DFT results

With DFT-PBEsol, we obtain for trigonal RbCaSbCl6 (P312, trigonal) a formation energy of -1.69 eV per atom.

Calculations on triclinic C4H12F4O2Se2Sn2 (P-1, triclinic) (under uniaxial strain of -1.2% in the [100] direction) with HSE06+D3 yield a calculated smallest direct gap of 5.111 eV.

Calculations on trigonal Hf6NO (P-3, trigonal) (+2% isotropic strain within the (0001) plane) with DFT-HSE06 yield a calculated band gap of 0.00 eV.

With DFT-r2SCAN, we obtain for V2PdAu (P4/mmm) (on the lattice of V2PdCu) a density of states within about 0.2 eV of the Fermi level of 0.868 states/eV per atom, a mean Fermi velocity of 3.481 10⁵ m/s, a shear modulus (Hill average) of 127.3 GPa, a Young's modulus (Hill average) of 338.1 GPa, an elastic constant C11 of 423.4 GPa and an elastic constant C12 of 345.9 GPa.

Calculations on tetragonal VNbO4 (P-42_1m, tetragonal) with DFT-PBEsol yield a density of states within about 0.4 eV of the Fermi level of 0.380 states/eV per atom, a spin polarisation near the Fermi level of 77.44 % and a largest spin moment on one atom of 1.613 μB.

With PET-MAD-S 1.6 (machine-learned potential), we obtain for trigonal Mo3NbAl2N2 (P3m1, trigonal) (remark: without LO-TO splitting) a highest zone-center phonon of 566 cm⁻¹.

With DFT-PBEsol, we obtain for orthorhombic CaCu4P2 (Cmmm, orthorhombic) a reflectance at 589 nm of 51.15 %, a refractive index at 589 nm of 2.679, an extinction coefficient at 589 nm of 2.898, a refractive index at 193 nm of 1.692 and an extinction coefficient at 193 nm of 1.827.

With DFT-PBEsol, we obtain for rhombohedral YCuO3 (R-3c, rhombohedral) a density of states within about 0.2 eV of the Fermi level of 0.243 states/eV per atom.

With WC, we obtain for orthorhombic In4Co (Ibam, orthorhombic) (remark: doubtful: it includes the strain energy of another functional's geometry) a formation energy of -0.02 eV per atom.

With PBEsol+DMFT, we obtain for hexagonal WNi7 (P-6m2, hexagonal) (under uniaxial strain of +3% in the [1-100] direction) a largest lasting moment of a d shell in the paramagnet of 0.314 μB, a largest instantaneous moment of a d shell of 1.049 μB and a mass enhancement of the quasiparticles of 1.676.

Calculations on Mn2AlB2 MAB phase (+1.2% isotropic strain within the (001) plane) with PBEsol+DMFT yield a largest lasting moment of a d shell in the paramagnet of 0.506 μB, a largest instantaneous moment of a d shell of 1.886 μB and a mass enhancement of the quasiparticles of 1.657.

With TASK, we obtain for TlI-type SnS a calculated band gap of 0.95 eV. In experiments on SnS (orthorhombic layered, Pnma), the band gap is 1.15 eV (80 K, optical absorption).

With DFT-PBEsol, we obtain for rhombohedral Mn2Co4Pd (R3m, rhombohedral) a density of states within about 0.2 eV of the Fermi level of 1.239 states/eV per atom, a spin polarisation near the Fermi level of -32.21 % and a largest spin moment on one atom of 1.705 μB.

With DFT-r2SCAN, we obtain for hexagonal CuAg6Sb2 (P-62m, hexagonal) a volume of 19.7 Å³ per atom.

With DFT-r2SCAN, we obtain for orthorhombic Zr2TaNbGe2 (Immm, orthorhombic) (-1.2% isotropic strain within the (001) plane) a volume of 18.3 Å³ per atom.

With HSE06+D3, we obtain for C18H16Cl2N4Pd (P-1) (at 0.5 GPa) a calculated smallest direct gap of 4.235 eV.